When Al2PAs [P-4m2] is calculated with LDA, the G_Hill is 45.98 GPa, the Young's modulus (Voigt–Reuss–Hill average) is 116.1 GPa, the stiffness matrix element C11 is 152.2 GPa, the stiffness matrix element C12 is 32.20 GPa and the stiffness matrix element C13 is 60.47 GPa. We ran PBEsol on the barium strontium titanium oxide BaSrTi2O6 [Fm-3m] and found that its V/N is 12.2 Å³ per atom. We ran r2SCAN on matlockite-type SrFCl [P4/nmm] and found that its calculated band gap Eg is 6.56 eV. We ran PBE+U on the silver chromium molybdenum oxide AgCrMo2O8 [C2/c] and found that its unit cell dimension a is 9.661 Å, its cell parameter along the b axis is 11.74 Å, its length of lattice vector c is 5.051 Å and its β (conventional cell) is 90.60 °. When Mo3ReS4Se4 [Pm] is calculated with PBE, the average DOS within approximately ±0.4 eV of the Fermi level is 0.245 states/eV per atom. When B3PAsSb [P3m1] is calculated with PBEsol, the polycrystalline transverse sound velocity is 4.770 km/s and the Debye temperature (elastic) is 643.2 K. We ran PBEsol on In3GaPAs3 [R3m] (+1.5% uniaxial strain along [11-20]) and found that its energy difference ΔE with respect to the unstrained lattice is 1.134 meV/atom and its stress along the uniaxial loading direction (positive for tension) is 1.052 GPa. When RbF [Fm-3m] is calculated with SCAN, the V/N is 22.1 Å³ per atom. Experiment gives it a volume of 22.43 Å³/atom (diffraction). We ran PBEsol on the silver indium antimonide Ag2InSb [Pmma] (remark: doubtful: it includes the strain energy of another functional's geometry) and found that its formation energy is 0.05 eV/atom. We ran PBEsol on the mercury lead selenide HgPbSe2 [P3m1] (remark: without LO-TO splitting) and found that its highest optical phonon frequency at Γ is 170 cm-1. We ran HSE06@PBE on CdZn5SeTe5 [P3m1] and found that its calculated band gap Eg is 1.21 eV. We ran PBEsol on rock-salt SnAs [Fm-3m] and found that its formation energy is -0.10 eV/atom. When BaSrSnTiO6 [Pmm2] is calculated with GW (G0W0 from PBE), the calculated band gap Eg is 4.87 eV. We ran r2SCAN on maricite NaMnPO4 [Pnma] (-1.5% biaxial strain in the (100) plane) (remark: not the ground state) and found that its total magnetic moment per atom is 0.71 Bohr magnetons per atom. We ran PBE0 on MgZnO2 [R-3m] (+1.5% uniaxial strain along [11-20]) and found that its calculated minimum vertical band gap is 4.757 eV. Experimentally, MgZnO2 (alloy, P63mc) has a band gap of 4.5 eV (film). When In2NiF4 [I4/mmm] is calculated with r2SCAN (remark: not the ground state), the ρ is 5.221 g/cm³, the mean NN distance is 2.228 Å, the unit cell dimension a is 4.002 Å, the length of lattice vector c is 14.47 Å and the mean distance between the nickel site and the 6 closest atoms is 1.992 Å. When TaGeSi [I4mm] (in the WGeSi lattice) is calculated with PBEsol, the density of states at the Fermi level is 0.267 states/eV per atom and the mean magnitude of the group velocity on the Fermi surface is 8.165 10⁵ m/s. We ran LDA on WO3 [Pm-3m] (+0.8% biaxial strain in the (110) plane) (remark: without LO-TO splitting) and found that its highest optical phonon frequency at Γ is 577 cm-1. We ran PET-MAD-S 1.6 (machine-learned potential) on a sheet of BN (-1.2% uniaxial strain along a shortest lattice vector) and found that its lowest zone-center optical phonon frequency (negative if imaginary) is 694.9 cm-1. We ran PET-OMAD-S+D3(BJ) (machine-learned potential) on Ca3Zn6As3BiP2 [P31m] (uniaxial strain ∥ [11-20]: +1.6%) and found that its V/N is 19.9 Å³ per atom. We ran PET-OMat-S (machine-learned potential) on Sc3CoBC3 [Cm] and found that its V/N is 11.5 Å³ per atom. We ran revPBE+D3 on S [P3221] and found that its V/N is 24.1 Å³ per atom. In the lab, S (Fddd) shows a volume of 25.52 Å³/atom (diffraction). When GeSi2 [Cm] (uniaxial strain ∥ [001]: -0.75%) is calculated with GFN1-xTB (tight binding), the V/N is 22.7 Å³ per atom. When the tungsten molybdenum chromium nitride WMo2CrN4 [P3m1] (uniaxial strain ∥ [0001]: -4.5%) is calculated with PBEsol, the average strain perpendicular to the loading direction is 1.325 %.